When the barium hafnium oxide Ba2HfO4 (No. 139) is calculated with DFT (r2SCAN) (remark: without LO-TO splitting), the highest zone-center phonon is 544 cm⁻¹.
We ran PBEsol+U on the lithium osmium fluoride LiOsF6 (No. 149) and found that its lowest optical phonon at the zone centre (negative if imaginary) is 92.21 cm⁻¹.
We ran HSEsol on α-ZrSi and found that its density of states within about 0.2 eV of the Fermi level is 0.187 states/eV per atom.
We ran DFT (r2SCAN) on intermetallic Sc3Al (No. 139) and found that its volume is 22 Å³ per atom.
We ran DFT (r2SCAN) on In2AlGaTe4 (P1) (remark: doubtful) and found that its hole mass (harmonic mean over directions) is 0.499 m_e.
We ran PET-OMAD-S (machine-learned potential) on the gold tin antimonide AuSn2Sb (No. 166) (+3% biaxial strain in the (0001) plane) and found that its lowest optical phonon at the zone centre (negative if imaginary) is 60.27 cm⁻¹.
We ran DFT-PBEsol on V3NbN4 (I4/mmm) and found that its formation energy is -1.1 eV per atom.
When intermetallic Zr2Au3 (No. 129) is calculated with DFT-PBEsol, the volume is 19 Å³ per atom.
We ran DFT (r2SCAN) on NaNCO (No. 160) (at 2.5 GPa) and found that its lattice constant a is 3.436 Å, its lattice constant c is 15.03 Å, its density is 2.108 g/cm³, its mean distance to the nearest neighbour is 1.490 Å, its shortest distance from O to its first shell of neighbours is 1.224 Å and its longest distance from O to its first shell of neighbours is 1.224 Å. As measured, NaNCO (F5_1 type, R3m) at ambient pressure has a density of 1.937 g/cm³. As measured, NaNCO (R3m) at ambient pressure has a = 3.576, c = 15.1 Å.
When intermetallic Sc2TiMnAu8 (No. 139) is calculated with AM05, the magnetic moment is 0.4 μB per atom.
When Si5GeP8 (No. 166) is calculated with r2SCAN+rVV10, the calculated band gap is 0.0 eV.
When the barium indium oxide Ba2In2O5 (No. 14) is calculated with hybrid DFT (HSE06), the calculated band gap is 3.5 eV. Experiment gives Ba2In2O5 (Ima2) an optical gap of 2.94 eV (at an unstated temperature, by diffuse reflectance spectroscopy, on a polycrystal).
When Co3Si (P63/mmc) (+1.2% uniaxial strain along [0001]) is calculated with HISS, the calculated band gap is 0.0 eV. When unstrained Co3Si (phase not stated) is measured, the band gap is 0 eV (metallic, no gap).
We ran mBJ on chalcopyrite CuGaSe2 (at 2 GPa) and found that its calculated smallest direct gap is 1.147 eV. In experiments on CuGaSe2 (chalcopyrite, I-42d) at ambient pressure, the band gap is 1.68 eV (300 K).
When intermetallic RhPtZnSn (No. 47) is calculated with PET-MAD-S 1.6 (machine-learned potential), the formation energy is -0.5 eV per atom.
We ran hybrid DFT (HSE06) on intermetallic BaZrCu (No. 129) and found that its volume is 28 Å³ per atom.
When Cu2InN (R-3m) is calculated with DFT-PBEsol, the lowest optical phonon at the zone centre (negative if imaginary) is 67.36 cm⁻¹.
We ran hybrid DFT (HSE06) on IrRhPt10 (I4/mmm) (+3% biaxial strain in the (001) plane) and found that its density of states within about 0.4 eV of the Fermi level is 1.096 states/eV per atom, its energy relative to the unstrained cell is 17.44 meV/atom and its mean in-plane stress, positive in tension is 5.183 GPa.
When the cesium rubidium tin oxide CsRbSn2O3 (No. 166) (at 1.5 GPa) is calculated with DFT (LDA), the calculated smallest direct gap is 0.641 eV.
We ran DFT-PBEsol on LiCa2NSe (No. 123) and found that its volume is 18 Å³ per atom.
When LaPtGe3 (I4mm) is calculated with DFT (r2SCAN), the calculated band gap is 0.0 eV.
When intermetallic Ta6VCr2Co3 (No. 71) is calculated with AM05, the magnetic moment is 0.2 μB per atom.
We ran DFT-PBEsol on CoCu (P63/mmc) and found that its density of states within about 0.4 eV of the Fermi level is 1.025 states/eV per atom, its spin polarisation near the Fermi level is -63.83 % and its largest spin moment on one atom is 1.596 μB.
When intermetallic SrCu3Zn2 (No. 191) is calculated with SevenNet-0 (machine-learned potential), the lowest optical phonon at the zone centre (negative if imaginary) is 45.13 cm⁻¹.
We ran DFT-PBEsol on IrCoSi2 (P21) and found that its bulk modulus is 259 GPa.
We ran mBEEF on hexagonal La2O3 and found that its volume is 16 Å³ per atom. Experimentally, La2O3 (Ia-3) has a volume of 18.62 Å³/atom (diffraction).
When the sodium tin arsenide Na2SnAs2 (No. 164) is calculated with PET-OMat-S (machine-learned potential), the bulk modulus is 29 GPa.
When the cadmium phosphide CdP2 (No. 194) is calculated with DFT (LDA) (remark: doubtful: it relaxed to a cell whose proportions differ from the given one's by over 8%; without LO-TO splitting), the highest zone-center phonon is 507 cm⁻¹. In experiments on CdP2 (P43212), the highest zone-centre phonon is 465.7 cm⁻¹ (single crystal, infrared reflectance).
We ran DFT (r2SCAN) on intermetallic NbZn2Ga (No. 123) (-0.75% uniaxial strain along [100]) and found that its calculated band gap is 0.0 eV.
We ran PET-OMAD-S (machine-learned potential) on intermetallic ZrCdZn2 (No. 216) and found that its bulk modulus is 97 GPa.
When MgScTiCSn (Pmmm) (+1.5% uniaxial strain along [010]) is calculated with MACE-MPA-0 (machine-learned potential), the energy relative to the unstrained cell is 1.464 meV/atom and the uniaxial stress, positive in tension is 1.793 GPa.
When BaSr5Si2O10 (No. 42) (-2.4% biaxial strain in the (001) plane) is calculated with rigid-ion Morse (force field), the volume is 15 Å³ per atom.